{"formula": "TaMo4", "sg": "I4/m", "case": "+2.4% biaxial strain in the (001) plane", "xc": "CHGNet 0.3.0 (machine-learned potential)", "E_strained − E_unstrained [meV per atom]": 12.11, "mean in-plane stress σ∥ (positive = tensile) [GPa]": 4.243}
{"formula": "Sc2AlN3", "sg": "Immm", "case": "uniaxial strain ε = +2.4% along [010]", "xc": "HSE06 hybrid DFT", "longest Al bond length in the first coordination shell [angstrom]": 2.270, "average lateral strain [%]": -0.545}
{"formula": "CoPtSi4", "sg": "P4/mmm", "case": "at 9 GPa", "xc": "DFT-LDA", "DOS within ~0.2 eV of EF [states/eV per atom]": 0.200}
{"formula": "B6P2AsSb3", "sg": "P3m1", "case": "-0.8% biaxial strain parallel to (10-10)", "xc": "r2SCAN meta-GGA", "lowest optical phonon frequency at Γ (imaginary shown as negative) [cm^-1]": 65.79}
{"formula": "NbPd2", "sg": "C2/m", "xc": "r2SCAN meta-GGA", "unit cell dimension a [angstrom]": 4.850, "unit cell dimension b [angstrom]": 8.406, "c-axis length [angstrom]": 2.820, "volumetric mass density [g/cm3]": 10.87, "average nearest-neighbor distance [angstrom]": 2.797, "mean separation ⟨d⟩ between niobium and its 12 closest neighbors [angstrom]": 2.803}
{"formula": "SrZn4Pd", "sg": "P-6m2", "xc": "HSE06 hybrid DFT", "incompressibility [GPa]": 64}
{"formula": "PtZn2Si", "sg": "P6_3/mmc", "xc": "HSE06 hybrid DFT", "theoretical energy band gap [eV]": 0.00}
{"formula": "CuGaAl", "sg": "F-43m", "xc": "SevenNet-0 (machine-learned potential)", "incompressibility [GPa]": 92}
{"formula": "CaPdP", "sg": "P6_3/mmc", "xc": "HSE06 hybrid DFT", "E_f [eV atom⁻¹]": -1.11}
{"formula": "K2Ca2PAs", "sg": "P4mm", "xc": "vdW-DF3-opt1", "E_f [eV atom⁻¹]": -0.90}
{"formula": "LuScNb2O8", "sg": "I-4m2", "xc": "GGA-PBEsol", "orientationally averaged effective hole mass (harmonic average) [m0]": 1.388}
{"formula": "Heusler TiNi2Ga", "sg": "Fm-3m", "xc": "r2SCAN+rVV10", "DOS within ~0.2 eV of EF [states/eV per atom]": 0.789, "average Fermi velocity [10⁵ m/s]": 2.910}
{"formula": "Ni2CuAl", "sg": "I4/mmm", "expt.": "Ni2CuAl (alloy, Pm-3m): formation enthalpy -155.6 kJ/mol, or -0.4032 eV/atom (high-temperature direct reaction calorimetry)", "xc": "r2SCAN+rVV10", "E_f [eV atom⁻¹]": -0.38}
{"formula": "NaCl-type thallium bromide", "expt.": "TlBr (Pm-3m): volume 31.52 Å³/atom (diffraction)", "xc": "DFT-LDA", "V/N [Å³/atom]": 33.1}
{"formula": "Co4PtAl5", "sg": "P4/mmm", "xc": "PBEsol+DMFT", "largest lasting magnetic moment of any d shell in the paramagnetic regime [Bohr magnetons]": 0.151, "max. instantaneous d moment [Bohr magnetons]": 1.319, "mass enhancement factor": 1.331}
{"formula": "Ni3Zn3Ge", "sg": "R-3m", "xc": "vdW-DF-C09", "E_f [eV atom⁻¹]": -0.22}